DFT results

[r2SCAN meta-GGA] V5B6 [Cmmm, no. 65], +2.4% (001) biaxial strain: lattice parameter along the a axis = 3.038 Å, b-axis lattice constant = 21.66 Å, unit-cell edge length c = 2.996 Å, mass per unit volume = 5.385 g/cm³, mean nearest-neighbor separation = 2.002 Å, distance from vanadium to the closest atom in its first coordination shell = 2.228 Å [experiment: V5B6 (Cmmm): a = 2.974 Å (quoted experiment, on the paper's own axes)]
[HSE06 hybrid DFT] Co2Ga2Sn [P-3m1, no. 164]: computed energy gap = 0.0 eV
[r2SCAN meta-GGA] LaIrRhPt3 [Imma, no. 74]: mass per unit volume = 15.51 g/cm³, mean nearest-neighbor separation = 2.737 Å, lattice parameter along the a axis = 8.702 Å, b-axis lattice constant = 9.394 Å, unit-cell edge length c = 5.340 Å, average of the 8 shortest interatomic distances from the Ir site = 2.668 Å
[PET-OMat-S (machine-learned potential)] Zr5In2Pb [I4/mmm, no. 139] (remark: without LO-TO splitting): highest Γ-point phonon frequency = 188 cm^-1
[MACE-MPA-0 (machine-learned potential)] YMn2SnSi [I4mm, no. 107] (remark: not the ground state): single-crystal elastic constant C44 = 68.40 GPa, Poisson's ratio (Hill) = 0.250, polycrystalline longitudinal sound velocity = 4.800 km s⁻¹, polycrystalline transverse sound velocity = 2.773 km s⁻¹, Θ_D (elastic) = 348.3 K
[r2SCAN meta-GGA] CdMnSi [P4/nmm, no. 129]: magnetic moment per atom = 0.0 Bohr magnetons per atom
[EAM (force field)] AuCu4Ni2 [P-1, no. 2]: G_H = 37.41 GPa, VRH-averaged elastic modulus E = 100.1 GPa, Poisson's ratio (Hill) = 0.338, polycrystalline longitudinal sound velocity = 3.730 km s⁻¹, polycrystalline transverse sound velocity = 1.845 km s⁻¹, Θ_D (elastic) = 267.3 K
[r2SCAN meta-GGA] Hf3Zr3Ge2Si [P-62m, no. 189]: E_form = -0.7 eV atom⁻¹